{"formula": "MnSeTeZn", "sg": "R3̄m", "case": "FM state", "xc": "DFT (PBEsol)", "remark": "doubtful", "ΔH_f [eV per atom]": -0.17}
{"formula": "GeSi₅W₃", "sg": "Cm", "case": "-3% isotropic strain within the (010) plane", "xc": "DFT (PBEsol)", "E_strained − E_unstrained [meV/atom]": 49.15, "mean in-plane stress σ_∥ (positive = tensile) [GPa]": -20.59}
{"formula": "BaO₆Ru₂Sr", "sg": "Imm2", "xc": "SevenNet-0 (machine-learned potential)", "bulk modulus [GPa]": 143}
{"formula": "TiRuO4", "sg": "Cmmm", "case": "+1.5% biaxial strain in the (100) plane", "xc": "PET-OMat-S (machine-learned potential)", "E_strained − E_unstrained [meV/atom]": 8.497, "mean in-plane stress σ_∥ (positive = tensile) [GPa]": 8.031}
{"formula": "copper peroxide (CuO₂)", "sg": "Fd3̄m", "case": "-1% isotropic strain within the (001) plane", "xc": "SevenNet-l3i5 (machine-learned potential)", "V/N [Å^3/atom]": 11.6, "experimental value": "unstrained CuO2 (Fmmm): volume = 18.93 Å³/atom (diffraction)"}
{"formula": "Al₂As₃B", "sg": "P3m1", "xc": "vdW-DF-C09", "theoretical E_g [eV]": 0.52}
{"formula": "N₂TiZr", "sg": "P6̄m2", "case": "P3m1 starting geometry", "xc": "r2SCAN meta-GGA", "V/N [Å^3/atom]": 10.8}
{"formula": "face-centered cubic platinum", "xc": "EAM (force field)", "V/N [Å^3/atom]": 15.1, "experimental value": "volume = 15.09 Å³/atom (diffraction)"}
{"formula": "GeSiTaTi", "sg": "Pmm2", "case": "-0.8% isotropic strain within the (010) plane", "xc": "DFT (PBE)", "density of electronic states g(E) within roughly 0.2 eV on either side of the Fermi level [states/eV per atom]": 0.473}
{"formula": "CuAu-ordered AlGaN2", "sg": "P-4m2", "case": "+2% biaxial strain in the (001) plane", "xc": "DFT-LDA", "theoretical E_g [eV]": 2.89}
{"formula": "1T-titanium diselenide", "sg": "P3̄m1", "xc": "PBE+D3(BJ)", "density of electronic states g(E) within roughly 0.2 eV on either side of the Fermi level [states/eV per atom]": 0.313, "Fermi velocity averaged over the Fermi surface [10⁵ m/s]": 4.188, "intraband plasma frequency ω_p (isotropic average) [eV]": 2.815, "intraband plasma frequency ω_p (E ∥ ab) [eV]": 3.093, "ω_p ∥ c [eV]": 2.155, "product of resistivity and electron mean free path, averaged over directions [10⁻¹⁶ Ω m²]": 30.22, "experimental value": "plasma energy = 0.992 eV (single crystal, in the basal plane, 300 K, Drude-Lorentz fit to infrared reflectance)"}
{"formula": "AuInPdPt", "sg": "Pmm2", "case": "+1% isotropic strain within the (001) plane", "xc": "DFT (PBE)", "unit cell dimension a [angstrom]": 3.063, "lattice parameter b [angstrom]": 3.866, "c-axis length [angstrom]": 5.876, "density ρ [g cm⁻³]": 14.64, "mean NN distance [angstrom]": 2.861, "shortest Pd nearest-neighbour distance [angstrom]": 2.864}